First-principles data

* Ba$_{4}$SrFeRu$_{2}$O$_{12}$ (Fmm2, no. 42): r²SCAN+U volume 14.6 Å3/atom
* pyrite-type MgSe$_{2}$: r2SCAN volume 22.5 Å3/atom
* AgCuP$_{2}$S$_{2}$ (P3$_{1}$, no. 144): r2SCAN volume 18.9 Å3/atom
* Zn$_{2}$CrTa$_{2}$O$_{8}$ (P$\bar{1}$, no. 2): r²SCAN+U volume 11.5 Å3/atom
* MgAlSiP$_{3}$ (C222, no. 21): r2SCAN volume 20.7 Å3/atom
* ZnGaGeN$_{3}$ (P2$_{1}$, no. 4): r2SCAN volume 11.3 Å3/atom
* ZnMnS$_{2}$ (I$\bar{4}$2d, no. 122): HSE06 volume 21.1 Å3/atom
* Li$_{2}$Zn$_{4}$W$_{4}$SiO$_{16}$F$_{6}$ (C2/m, no. 12): r²SCANh volume 10.9 Å3/atom
* BaNi$_{4}$F$_{12}$ (Im$\bar{3}$, no. 204): r2SCAN volume 13.3 Å3/atom
* ordered Sn$_{0.5}$Ge$_{0.5}$Te (Pmc2$_{1}$, no. 26): r²SCAN+rVV10 volume 30.2 Å3/atom
* MgZnTiGeN$_{4}$ (I$\bar{4}$, no. 82): r2SCAN volume 11.9 Å3/atom
* KSc$_{2}$Te$_{4}$ (R$\bar{3}$m, no. 166): r2SCAN volume 35.9 Å3/atom
* CaScGaO4 (Pnma): HSE06 volume 11.0 Å3/atom
* MgHf$_{2}$S$_{4}$ (Fd$\bar{3}$m, no. 227): r2SCAN volume 21.1 Å3/atom
* ZrIr$_{2}$CdBi$_{2}$ (I$\bar{4}$2d, no. 122): r²SCAN+rVV10 volume 22.4 Å3/atom
* Ge2AsSe2 (R3m): r²SCAN+rVV10 volume 23.0 Å3/atom
* Zr4Mo3Re3Tc2 (P-6m2): PBEsol volume 17.3 Å3/atom
* BaBi2O4 (R-3m): HSE06+D3 volume 19.8 Å3/atom
* AlBO$_{3}$ (aluminum orthoborate) (Cc, no. 9): r2SCAN volume 10.1 Å3/atom [measured: AlBO3 (R-3c): volume = 7.91 Å³/atom (diffraction)]
* ZnPt$_{3}$O$_{7}$ (Pnma, no. 62): r²SCAN+U volume 11.8 Å3/atom
* DyFeB$_{4}$ (Pbam, no. 55): r2SCAN volume 9.5 Å3/atom
* Li2B (R3m): r²SCAN+rVV10 volume 14.5 Å3/atom
* Zn15In2P12 (C2/c): r2SCAN volume 19.3 Å3/atom
* SnC$_{2}$NH$_{8}$I$_{3}$ (Pm, no. 6): optB86b-vdW volume 17.5 Å3/atom
* In$_{3}$AsTe$_{3}$ (Pmm2, no. 25): r2SCAN volume 34.6 Å3/atom
* La$_{2}$Ge$_{3}$Te$_{5}$Se$_{5}$ (Pmn2$_{1}$, no. 31): vdW-DF3-opt2 volume 27.6 Å3/atom
* ordered Mg$_{0.5}$Cd$_{0.5}$Sb$_{2}$ (F222, no. 22): r²SCAN+rVV10 volume 31.1 Å3/atom
* SnPo (P213): r2SCAN volume 36.4 Å3/atom
* cubic perovskite rubidium nickel fluoride: r²SCAN+U volume 13.6 Å3/atom [measured: RbNiF3 (P63/mmc): volume = 14.09 Å³/atom (diffraction)]
* TiNb$_{2}$Te (P4/nmm, no. 129): r²SCAN+rVV10 volume 20.4 Å3/atom
* Sr2AuO3 (Immm): r2SCAN volume 16.0 Å3/atom
* MoOs$_{3}$Si$_{4}$ (R3, no. 146): r2SCAN volume 13.5 Å3/atom